Computed values

When holes in Bi₂Sn₂Se₅ (P3̄m1, #164) is calculated with HSE06 + SOC, the maximum power factor divided by relaxation time at 300 K is 28 ×10¹⁰ W/(m K² s), the maximum power factor divided by relaxation time at 600 K is 56 ×10¹⁰ W/(m K² s) and the maximum power factor divided by relaxation time at 900 K is 63 ×10¹⁰ W/(m K² s).
When electrons in PtN2S2 (C2/m) is calculated with r²SCAN + SOC, the Seebeck coefficient (1e+18 cm⁻³ doping, 600 K) is -796 μV K⁻¹, the Seebeck coefficient (1e+19 cm⁻³ doping, 600 K) is -598 μV K⁻¹, the Seebeck coefficient (1e+20 cm⁻³ doping, 600 K) is -399 μV K⁻¹ and the Seebeck coefficient (1e+21 cm⁻³ doping, 600 K) is -202 μV K⁻¹.
When LiSmO₂ (P2₁/c, #14) is calculated with r2SCAN, the Fröhlich polaron constant α of conduction electrons is 3.62, the polaronic binding energy of a conduction electron is 263 meV, the αh is 3.63, the hole polaron binding energy is 264 meV and the ⟨ħω_LO⟩ is 69 meV.
We ran r2SCAN on CuRhSnS₄ (Imma, #74) and found that its band center of the strongest IR absorption is 267 cm^-1, its IR intensity of the most intense mode is 159 km/mol, its sum of IR intensities is 946 km/mol and its highest polar longitudinal optical phonon frequency is 386 cm^-1.
When TiTa₅Ir₂ (P4̄m2, #115) is calculated with r2SCAN, the (1/ρ)(dρ/dT) at 300 K is 0.37 % per K, the electrical resistivity at 77 K is 3.6 micro-ohm cm, the electrical resistivity ρ at 300 K of a 8 nm wire oriented along the most favourable of the three axes is 33 micro-ohm cm, the current-weighted electron mean free path at 300 K is 7.4 nm, the Drude momentum relaxation time at 300 K is 14 fs and the electronic part of the thermal conductivity at 300 K derived from the electrical resistivity via the W–F law is 30 W/m-K.
When holes in In₄GeSb₂Te (I4̄2m, #121) is calculated with r²SCAN + SOC (remark: The undoped crystal's own electrons and holes change the coefficient by 10 μV/K or more up to 10¹⁹ per cm³ at 300 K, up to 10¹⁹ at 600 K and up to 10¹⁹ at 900 K, and the second set's often at heavier doping and lower temperature too. Those values, of which some even have their sign reversed, hang on the gap, and on giving electrons and holes the same relaxation time. r2SCAN usually makes a gap too narrow. HSE06 gives these bands a gap of 0.22 eV), the Seebeck coefficient (1e+18 cm⁻³ doping, 300 K) is 50 μV K⁻¹, the Seebeck coefficient (1e+19 cm⁻³ doping, 300 K) is 199 μV K⁻¹, the Seebeck coefficient (1e+20 cm⁻³ doping, 300 K) is 83 μV K⁻¹ and the Seebeck coefficient (1e+21 cm⁻³ doping, 300 K) is 29 μV K⁻¹.
We ran r²SCAN+U on vanadium(IV) oxide(M1) (temp. 300 K) and found that its phonon thermal conductivity is 5.4 W/m-K, its isotopically pure lattice thermal conductivity is 5.4 W/m-K, its polycrystalline lattice thermal conductivity (100 nm grain size) is 4.7 W/m-K, its phonon thermal diffusivity is 1.7 mm²/s, its CV per unit volume is 3.14 MJ/(m³ K) and its anharmonic phonon line width in % of frequency (heat-capacity-weighted average) is 4.3. Experiment gives VO2 (P21/c) a thermal conductivity of 3.5 W/(m K) (polycrystal, 99% dense, 295 K, laser flash).
We ran HSE06 + SOC on holes in BaSrYNbO6 (P-1) and found that its Seebeck coefficient (1e+18 cm⁻³ doping, 900 K) is 878 μV K⁻¹, its Seebeck coefficient (1e+19 cm⁻³ doping, 900 K) is 680 μV K⁻¹, its Seebeck coefficient (1e+20 cm⁻³ doping, 900 K) is 482 μV K⁻¹ and its Seebeck coefficient (1e+21 cm⁻³ doping, 900 K) is 284 μV K⁻¹.